{"formula": "In5GaTe4Se2", "case": "ultrathin sheet, +3% biaxial strain in its plane", "xc": "PBE", "conduction band minimum below the vacuum level [eV]": 4.28}
{"formula": "argutite (germanium oxide)", "case": "+1.6% uniaxial strain along [100], other dimensions held", "xc": "HSE06@PBE", "theoretical direct band gap [eV]": 2.808, "observed": "unstrained GeO2 (rutile, P42/mnm): band gap 4.68 eV (10 K, optical absorption)"}
{"formula": "hexagonal gallium(III) phosphide (GaP)", "sg": "P63/mmc, no. 194", "xc": "AM05", "near-Fermi-level density of states (DOS, window half-width ≈ 0.2 eV) [states/eV per atom]": 0.363}
{"formula": "Bi3SbTe6", "sg": "R3m", "xc": "r²SCAN", "theoretical direct band gap [eV]": 0.355}
{"formula": "orthorhombic CuPF4", "sg": "Cmmm, no. 65", "case": "at 12 GPa", "xc": "LDA", "cell volume per atom [Å³ per atom]": 10.8}
{"formula": "orthorhombic In4NAs3", "sg": "Pmm2, no. 25", "xc": "LDA", "cell length a [angstrom]": 4.054, "b-axis length [angstrom]": 8.225, "cell length c [angstrom]": 5.697, "mass density [g cm⁻³]": 6.103, "mean nearest-neighbour (NN) spacing [angstrom]": 2.382, "shortest As–X distance (X in the first shell) [angstrom]": 2.560}
{"formula": "arsenic(III) iodide (AsI3)", "case": "ultrathin sheet, +1% biaxial strain in its plane", "xc": "HSE06@PBE", "ionization energy [eV]": 6.56}
{"formula": "MgZn5O6", "sg": "Cm", "case": "-2% uniaxial strain along [100]", "xc": "PBE", "theoretical band gap [eV]": 1.18}
{"formula": "tetragonal Cu2PbSiSe4", "sg": "I-4, no. 82", "xc": "PET-OMat-S+D3(BJ) (machine-learned potential)", "remark": "without LO-TO splitting", "highest optical phonon frequency at Γ [cm⁻¹]": 365}
{"formula": "trigonal SiGe", "sg": "P-3m1, no. 164", "case": "+1.6% biaxial strain in the (11-20) plane", "xc": "Tersoff (force field)", "remark": "without LO-TO splitting", "highest optical phonon frequency at Γ [cm⁻¹]": 496, "observed": "Si0.5Ge0.5 (diamond-type random alloy, Fd-3m): highest zone-centre phonon 490 cm⁻¹ (film, 300 K, Raman scattering)"}
{"formula": "hexagonal Cu5Pt3", "sg": "P-6m2, no. 187", "xc": "SevenNet-0 (machine-learned potential)", "G_H [GPa]": 27.85, "E_Hill [GPa]": 79.09, "stiffness matrix element C11 [GPa]": 211.6, "stiffness matrix element C12 [GPa]": 180.1, "stiffness matrix element C13 [GPa]": 105.7, "stiffness matrix element C33 [GPa]": 278.7}
{"formula": "orthorhombic SnSi3CGe3", "sg": "Pmm2, no. 25", "xc": "LDA", "remark": "doubtful: it includes the strain energy of another functional's geometry", "E_form [eV atom⁻¹]": 0.25}
{"formula": "Ge3Si", "sg": "C2/m", "case": "+1% uniaxial strain along [001]", "xc": "MACE-MPA-0 (machine-learned potential)", "remark": "without LO-TO splitting", "highest optical phonon frequency at Γ [cm⁻¹]": 405}
{"formula": "hexagonal NiSe", "sg": "P63/mmc", "xc": "LDA", "cell volume per atom [Å³ per atom]": 14.4, "observed": "volume 15.55 Å³/atom (diffraction)"}
{"formula": "cubic barium dichloride", "sg": "Fm-3m, no. 225", "case": "+1.5% uniaxial strain along [001], other dimensions held", "xc": "PBE+D3(BJ)", "harmonic mean of the directional hole effective masses [m_0]": 1.181, "total energy per atom referenced to zero strain [meV per atom]": 1.244, "uniaxial stress (+ tensile, − compressive) [GPa]": 0.813}
{"formula": "rhombohedral Sb4SeTe5", "sg": "R-3m, no. 166", "xc": "PBE+D3(BJ)", "theoretical band gap [eV]": 0.00}
{"formula": "BiSbSeTe2", "case": "sheet, +2% biaxial strain in its plane", "xc": "rSCAN", "theoretical direct band gap [eV]": 1.139}
{"formula": "C40 vanadium disilicide", "xc": "RPBE", "near-Fermi-level density of states (DOS, window half-width ≈ 0.2 eV) [states/eV per atom]": 0.573}
{"formula": "tetragonal PtCu2Al3", "sg": "P4/mmm, no. 123", "xc": "LDA", "E_form [eV atom⁻¹]": -0.46}
{"formula": "trigonal PbHgSe2", "sg": "P3m1, no. 156", "xc": "PET-MAD-S 1.6+D3(BJ) (machine-learned potential)", "E_form [eV atom⁻¹]": -0.32}
{"formula": "cubic SnSi3Ge4", "sg": "P-43m, no. 215", "case": "+2% biaxial strain in the (001) plane", "xc": "PBE", "remark": "without LO-TO splitting", "highest optical phonon frequency at Γ [cm⁻¹]": 359}
{"formula": "monoclinic TaNbO5", "sg": "P21/m, no. 11", "xc": "PBEsol", "electron effective mass [m_0]": 0.59}
{"formula": "tetragonal MnFe2Ni3", "sg": "P4/mmm, no. 123", "case": "+0.8% biaxial strain in the (001) plane", "xc": "PBEsol", "net magnetization [μB/atom]": 1.23}
{"formula": "monoclinic In3Li5O4", "sg": "Pm, no. 6", "case": "at 4 GPa", "xc": "PBE", "near-Fermi-level density of states (DOS, window half-width ≈ 0.4 eV) [states/eV per atom]": 0.090}
{"formula": "HfSnS4", "sg": "Cmmm", "case": "+0.75% uniaxial strain along [100]", "xc": "rev-vdW-DF2", "near-Fermi-level density of states (DOS, window half-width ≈ 0.2 eV) [states/eV per atom]": 0.071}
{"formula": "TaNbC2", "sg": "P-6", "case": "-2.4% biaxial strain in the (0001) plane, other dimensions held", "xc": "LDA", "near-Fermi-level density of states (DOS, window half-width ≈ 0.4 eV) [states/eV per atom]": 0.510}
{"formula": "cubic rubidium germanium tribromide (RbGeBr3)", "sg": "Pm-3m, no. 221", "case": "at 2 GPa", "xc": "LDA", "cell length a [angstrom]": 5.238, "mass density [g cm⁻³]": 4.596, "mean nearest-neighbour (NN) spacing [angstrom]": 2.836, "mean Ge-site bond distance (CN = 6) [angstrom]": 2.619}
{"formula": "tetragonal PNbS4", "sg": "I-4, no. 82", "xc": "PBEsol", "E_form [eV atom⁻¹]": -0.35}
{"formula": "orthorhombic Ge3Si5", "sg": "Amm2, no. 38", "case": "-2.4% uniaxial strain along [010]", "xc": "PBEsol", "cell volume per atom [Å³ per atom]": 20.8}
{"formula": "cubic Fe3Sn", "sg": "Fm-3m, no. 225", "xc": "PBE", "cell volume per atom [Å³ per atom]": 13.6, "observed": "Fe3Sn (P63/mmc): volume 13.98 Å³/atom (diffraction)"}
{"formula": "trigonal As2SbTe3", "sg": "P3m1, no. 156", "xc": "PBE+D3(BJ)", "mass density [g cm⁻³]": 6.607, "mean nearest-neighbour (NN) spacing [angstrom]": 2.874, "cell length a [angstrom]": 4.109, "cell length c [angstrom]": 22.49, "As-site bond distance averaged over the first neighbor shell [angstrom]": 2.888}
{"formula": "hexagonal HfTiB4", "sg": "P6/mmm, no. 191", "case": "+3.6% uniaxial strain along [0001]", "xc": "MACE-MPA-0 (machine-learned potential)", "total energy per atom referenced to zero strain [meV per atom]": 16.31, "uniaxial stress (+ tensile, − compressive) [GPa]": 14.95}